DFT results

compound  space group  case  functional  remark  result  lab value
AgBiOSe  No. 129  +3% (110) biaxial strain  r²SCAN  -  calculated lowest direct band-gap energy E_dir 0.757 eV  -
Ba₂CaZn₃O₃S₃  No. 146  -3% (0001) biaxial strain  DD-r2SCANH  -  calculated lowest direct band-gap energy E_dir 4.737 eV  -
Al₇P₂As₃Sb₂  No. 160  -1.5% (101̄0) biaxial strain  PBE0-1/3  -  calculated lowest direct band-gap energy E_dir 2.357 eV  -
AgAlC₄P₂N₂  No. 35  -  DD-PBE0  -  calculated lowest direct band-gap energy E_dir 5.906 eV  -
cupric oxide  No. 88  same cell size and shape as AgO  HSE06  -  calculated lowest direct band-gap energy E_dir 0.709 eV  -
CaMg2Al2N4  Cm  -  evGW0@r2SCAN  -  calculated lowest direct band-gap energy E_dir 3.820 eV  -
Sc₂InGaN₄  No. 38  uniaxial strain ε = -2.4% along [100]  rev-vdW-DF2  -  calculated lowest direct band-gap energy E_dir 1.981 eV  -
AgNa₂LaI₆  No. 146  -  PBEsol  -  calculated lowest direct band-gap energy E_dir 2.699 eV  -
Sr₄AsBiO  No. 107  -  LDA  -  calculated lowest direct band-gap energy E_dir 1.039 eV  -
Be₄CdTe₅  No. 119  uniaxial strain ε = -1.6% along [001]  r²SCAN  -  calculated lowest direct band-gap energy E_dir 2.106 eV  -
Pb₄STe₃  No. 12  uniaxial strain ε = +1.5% along [010]  r2SCAN0  -  calculated lowest direct band-gap energy E_dir 1.908 eV  -
2H-indium arsenide  -  uniaxially strained by +2% along [112̄0], zero transverse strain  HISS  -  calculated lowest direct band-gap energy E_dir 0.713 eV; strain energy per atom 3.805 meV/atom; stress along the uniaxial loading direction (positive for tension) 2.148 GPa  InAs (wurtzite, P63mc): band gap 0.48 eV (nanostructure, 10 K, polarized photocurrent spectroscopy)
Hg₃ZnTe₄  No. 6  uniaxial strain ε = -2.4% along [100]  PBE0-1/3  -  calculated lowest direct band-gap energy E_dir 1.629 eV  -
Ti₃Pt₃Sn₂Si  No. 156  -  WC  -  calculated lowest direct band-gap energy E_dir 1.186 eV  -
strontium peroxide  No. 63  uniaxial strain ε = +1.5% along [001]  evGW@r2SCAN  -  calculated lowest direct band-gap energy E_dir 6.813 eV  -
InGa₂P₃  No. 20  -  HSE06  -  calculated lowest direct band-gap energy E_dir 2.123 eV  -
SrGeAs₂O₈  No. 12  -  N12-SX  -  calculated lowest direct band-gap energy E_dir 5.315 eV  -
BaBe₂P₂  No. 139  -  EV93  -  calculated lowest direct band-gap energy E_dir 0.639 eV  -
InGa₄Sb₅  No. 160  4.5 GPa  optB88-vdW  doubtful: the gap is so narrow that the bands may be crossed or inverted  calculated lowest direct band-gap energy E_dir 0.020 eV  -
GeTiO₄  No. 9  same cell size and shape as GeSiO₄  WC  -  calculated lowest direct band-gap energy E_dir 4.280 eV  -
TiSn2Se6  C2/m  -  HSE06  doubtful  calculated lowest direct band-gap energy E_dir 0.896 eV  -
Ba₂Ag₂SeTeF₂  No. 99  -  DD-RSH-CAM  -  calculated lowest direct band-gap energy E_dir 2.844 eV  -
Rb₂NaInI₄  No. 10  -  HSE06  -  calculated lowest direct band-gap energy E_dir 3.596 eV  -
RbTaSBr₄  No. 5  -  DD-r2SCANH  -  calculated lowest direct band-gap energy E_dir 4.106 eV  -
CuNbO₃  No. 148  same cell size and shape as CuVO₃  r²SCAN  -  calculated lowest direct band-gap energy E_dir 1.009 eV  unstrained CuNbO3 (C2/m): smallest direct gap 2.09 eV (powder, diffuse reflectance)
HgPbF₆  No. 148  -  r²SCAN  -  calculated lowest direct band-gap energy E_dir 1.842 eV  -
GaAl₃N₄  No. 156  10 GPa  HSE06  -  calculated lowest direct band-gap energy E_dir 5.095 eV  Al0.75Ga0.25N (alloy, wurtzite, P63mc): band gap 5.25 eV (film, 300 K, deep-UV photoluminescence)
FrKI₂  No. 166  +1.5% (0001) biaxial strain  LDA  -  calculated lowest direct band-gap energy E_dir 3.218 eV  -
ScGaAl₂N₄  No. 99  -  HSE06  -  calculated lowest direct band-gap energy E_dir 1.899 eV  -
Ga2BP3  I-4m2  -  LAK  -  calculated lowest direct band-gap energy E_dir 1.290 eV  -
2H-SiC  P63mc  +2.4% biaxial strain in the (11-20) plane  r2SCAN-L  -  calculated lowest direct band-gap energy E_dir 4.237 eV  unstrained SiC (cubic, F-43m): smallest direct gap 6.0 eV (300 K)
Ag₂CdGeS₂Se₂  No. 42  same cell size and shape as Ag₂CdSiS₂Se₂  Hartree-Fock  -  calculated lowest direct band-gap energy E_dir 7.558 eV  -